Simulation summary

r2SCAN run on GdAg6O8Cl (Fm-3m) finished: volume = 15.3 Å³/atom
r2SCAN run on AgPd4Sb (C2/m) finished: volume = 16.2 Å³/atom
r2SCAN run on AuInMgSc (F-43m) finished: volume = 19.9 Å³/atom
r2SCAN+rVV10 run on Se (selenium) (C2/m) finished: volume = 25.5 Å³/atom; vs observed: Se (P21/c): volume 30.28 Å³/atom (diffraction)
r2SCAN+U run on CoF6FrNi (Imma) finished: volume = 15.3 Å³/atom
r2SCAN+rVV10 run on CsCuPSe3 (P21/c) finished: volume = 27.8 Å³/atom
r2SCAN+rVV10 run on ordered Sr0.25Ca0.75Te (Cmmm) finished: volume = 33.2 Å³/atom
r2SCAN+rVV10 run on Ba2Pa(SH)S4 (Cmc21) finished: volume = 25.4 Å³/atom